Simulation summary

1. monoclinic MnV$_{2}$O$_{7}$ (space group Cc, #9): r²SCAN+U volume 13.9 Å³ per atom
2. LiInAlSbO6 (space group Pna21): r²SCAN+rVV10 volume 11.0 Å³ per atom
3. orthorhombic HfSnO$_{4}$ (space group Amm2, #38): r²SCAN volume 12.3 Å³ per atom
4. orthorhombic SrCaPb$_{2}$O$_{6}$ (space group Pmn2$_{1}$, #31): r²SCAN volume 14.2 Å³ per atom
5. cubic LiCuAl$_{2}$ (space group Fm$\bar{3}$m, #225): r²SCAN volume 13.4 Å³ per atom
6. orthorhombic Ni$_{4}$CuGa$_{3}$ (space group Cmmm, #65): r²SCAN volume 11.7 Å³ per atom
7. SrV2O4 (space group Pmmn): r²SCAN volume 12.7 Å³ per atom
8. hexagonal ZrRuB (space group P$\bar{6}$2m, #189): r²SCAN volume 13.3 Å³ per atom
9. tetragonal MnCo$_{4}$Al$_{5}$ (space group P4/mmm, #123): r²SCAN volume 11.8 Å³ per atom
10. tetragonal Cu$_{2}$ZnGeSe$_{4}$ (space group I$\bar{4}$, #82): r²SCAN+rVV10 volume 21.5 Å³ per atom [expt.: Cu2ZnGeSe4 (I-42m): volume 21.73 Å³/atom (diffraction)]
11. monoclinic Zr$_{3}$PbC$_{2}$Bi (space group P2/m, #10): r²SCAN volume 20.3 Å³ per atom
12. tetragonal TaRh$_{2}$Pt (space group P4/mmm, #123), spin polarization neglected: r²SCAN volume 14.8 Å³ per atom